DFT results

- Cd5SeTe4 (space group I-4m2), (100) surface, 6.8 Å film: HSE03 computed smallest valence-to-conduction band gap at the same k-point 1.901 eV [experimental value: bulk Cd5SeTe4 (alloy, F-43m): band gap = 1.43 eV (photoluminescence)]
- Sr5N2S2(010) surface (space group C2/m), 9.7 Å film: HISS computed smallest valence-to-conduction band gap at the same k-point 1.843 eV
- barium copper sulfur fluoride (BaCuSF), (100) surface slab, about 8 Å thick, with Br for the outermost F: r2SCAN meta-GGA computed smallest valence-to-conduction band gap at the same k-point 1.825 eV
- ScPbIO6(11-20) surface (space group P312), 5.4 Å film: HSE06 hybrid DFT computed smallest valence-to-conduction band gap at the same k-point 3.657 eV
- ordered In0.25Ga0.75P0.25As0.75(11-20) surface (space group R3m), 4.0 Å film: HSE06 hybrid DFT computed smallest valence-to-conduction band gap at the same k-point 2.480 eV
- InSbSeTe2 (space group R-3m): HSEsol computed smallest valence-to-conduction band gap at the same k-point 0.618 eV
- KVCl6 (space group F-43m): r²SCAN+D3(BJ)-ATM computed smallest valence-to-conduction band gap at the same k-point 0.900 eV
- Cd2SnO4 (space group C2/m), (010) surface, 8.2 Å film: HISS+SOC computed smallest valence-to-conduction band gap at the same k-point 3.016 eV
- Cd5S2Se3 (space group I-4m2), (100) surface, 8.5 Å film: DFT-LDA computed smallest valence-to-conduction band gap at the same k-point 1.254 eV
- BiSb2GaTe6 (space group Cm), two-dimensional structure, 3 layers: BEEF-vdW computed smallest valence-to-conduction band gap at the same k-point 0.460 eV
- Ag2SiAs2 (space group I-42d), (110) surface, 14.4 Å film: r2SCAN meta-GGA computed smallest valence-to-conduction band gap at the same k-point 1.133 eV
- BVO (BiVO4) (space group C2), (100) surface plane, 12.6 Å film: HSE06 hybrid DFT computed smallest valence-to-conduction band gap at the same k-point 4.355 eV
- SnGeSeTe (space group R3m), (11-20) surface, 10.5 Å film: HSE06@PBE computed smallest valence-to-conduction band gap at the same k-point 1.032 eV
- SrMg2P2O8 (space group P-3): rMS-RPBEl computed smallest valence-to-conduction band gap at the same k-point 5.670 eV
- YSI (space group Pmmn): HSE06+D3 computed smallest valence-to-conduction band gap at the same k-point 3.669 eV, direction-averaged hole mass mh (harmonic mean) 0.547 m0
- BaIn2Te4 (space group P4/nbm), (101) surface, 8.1 Å film: DFT-LDA computed smallest valence-to-conduction band gap at the same k-point 1.121 eV
- K2S2O5(010) surface (space group P21/m), 9.2 Å film: DFT (PBEsol) computed smallest valence-to-conduction band gap at the same k-point 3.037 eV
- Pb5CdS6(010) surface (space group C2/m), 12.3 Å film: BEEF-vdW computed smallest valence-to-conduction band gap at the same k-point 1.484 eV
- CdAt2 (space group R-3m), sheet, 1 layer: r²SCAN+rVV10 computed smallest valence-to-conduction band gap at the same k-point 2.486 eV
- AsP5 (space group Cm), two-dimensional structure, 2 layers: HSE06+D3 computed smallest valence-to-conduction band gap at the same k-point 1.279 eV
- NbTeI3 (space group P2/c), two-dimensional structure, 2 layers: DFT-LDA computed smallest valence-to-conduction band gap at the same k-point 0.482 eV
- ordered SnS0.2Se0.8 (space group I4/mmm): HISS (remark: doubtful: the gap is so narrow that the bands may be crossed or inverted) computed smallest valence-to-conduction band gap at the same k-point 0.091 eV
- ZrS2, (001) film, about 13 Å thick, with Te for the outermost S: HSE06 hybrid DFT (remark: doubtful: the gap is so narrow that the bands may be crossed or inverted) computed smallest valence-to-conduction band gap at the same k-point 0.469 eV
- ThCu2P2 (space group P-3m1): HSE12s computed smallest valence-to-conduction band gap at the same k-point 1.057 eV
- SrCuBiS3 (space group P21/m), (010) surface, 7.9 Å film: vdW-DF2 computed smallest valence-to-conduction band gap at the same k-point 1.240 eV
- AuCoS2 (space group P63/mmc), (11-20) surface, 8.3 Å film: HSE06 hybrid DFT computed smallest valence-to-conduction band gap at the same k-point 1.288 eV
- SnGeSiO6(11-20) surface (space group P312), 4.8 Å film: HSE06 hybrid DFT computed smallest valence-to-conduction band gap at the same k-point 3.412 eV
- UPb2TeO8 (space group P21/c): HSE06 hybrid DFT computed smallest valence-to-conduction band gap at the same k-point 3.682 eV
- GaAl4Sb5 (space group I-4m2): HSE03 computed smallest valence-to-conduction band gap at the same k-point 1.363 eV [experimental value: Al0.8Ga0.2Sb (alloy, F-43m): band gap = 1.49 eV (300 K, cast ingot, p-type 8.6e17 to 2.8e18 cm-3, optical)]
- ordered Cd0.2Hg0.8S0.2Se0.8(100) surface (space group Imm2), 8.6 Å film: HSE06 hybrid DFT computed smallest valence-to-conduction band gap at the same k-point 1.393 eV
- ordered Mg0.5Zn0.5O(100) surface (space group P4/nmm), 7.5 Å film: HISS computed smallest valence-to-conduction band gap at the same k-point 2.892 eV [experimental value: Mg0.5Zn0.5O (alloy, P63mc): band gap = 4.5 eV (film)]
- imiterite (Ag2HgS2), (010) surface plane, 11.8 Å film: r2SCAN meta-GGA computed smallest valence-to-conduction band gap at the same k-point 0.925 eV